Computed values

Formula & Space group & System & Method & Volume per atom [A^3/atom] & observed \\
\hline
Pt2Se3 & R-3m & - & optB86b-vdW & 20.2 & - \\
ZrNbPt6 & #123 & - & PBEsol & 15.7 & - \\
Zn2Te3O8 & #15 & - & r²SCAN & 14.8 & volume 14.82 Å³/atom (diffraction) \\
BaGeTeO6 & P-6c2 & - & r²SCAN & 14.6 & - \\
Li4Ag4Cd3 & #166 & NM calculation & r²SCAN & 17.1 & - \\
NaCuTiS3 & #62 & - & r2SCAN+rVV10 & 18.0 & - \\
InSiP & #44 & - & r2SCAN+rVV10 & 23.4 & - \\
Sb2S3 & R-3m & - & rev-vdW-DF2 & 24.4 & Sb2S3 (Pnma): volume 24.16 Å³/atom (diffraction) \\
Ti4GaC2 & Cmcm & - & r²SCAN & 13.0 & - \\
Sr2RhO4 & I4/mmm & - & r²SCAN & 13.7 & - \\
SiTeS & #14 & - & r2SCAN+rVV10 & 29.1 & - \\
SrAg2In3 & C2/m & - & r²SCAN & 25.1 & - \\
ordered Cd0.75Zn0.25S & #215 & - & r²SCAN & 23.8 & - \\
SrHg2Sn2 & #12 & - & r2SCAN+rVV10 & 27.6 & - \\
1T-PtSe2 & - & - & r2SCAN+rVV10 & 21.3 & volume 20.18 Å³/atom (diffraction) \\
CaV3O7 & #62 & - & r2SCAN+U & 13.0 & volume 13.03 Å³/atom (287 K, diffraction) \\
Sc4SbTe4 & #12 & - & r2SCAN+rVV10 & 27.6 & - \\
Sc4Pt3Ga & #229 & - & r²SCAN & 17.9 & - \\
CsCl-type IrAl & - & - & r²SCAN & 13.4 & - \\
Ca3MoO6 & #148 & - & r²SCAN & 13.8 & - \\
MgB2O4 & #15 & - & r2SCAN+rVV10 & 7.8 & - \\
Mn3Fe4(PO4)6 & #2 & - & r2SCAN+U & 11.8 & - \\
ordered Ba0.25Sr0.75TiO3 & #123 & - & r2SCANh & 12.0 & - \\
NaMn3I8 & #166 & - & r2SCAN+rVV10 & 33.8 & - \\
MnAlSbO5 & #55 & - & r2SCAN+U & 10.9 & - \\
NdCrO3 & #62 & - & r2SCAN+U & 11.6 & volume 11.33 Å³/atom (diffraction) \\
Ca4Ge4O11 & #1 & - & r2SCAN+rVV10 & 11.2 & - \\
Tb4PdGa12 & Im-3m & - & r²SCAN & 18.5 & - \\
ZnBe3Se4 & #160 & - & HSE06 & 18.5 & - \\
Ti3Si2 & P4/mbm & - & optB86b-vdW & 15.1 & - \\
Ni2ZrGe & #194 & - & r²SCAN & 14.2 & - \\
BiRe2O6 & #15 & - & r²SCAN & 12.2 & - \\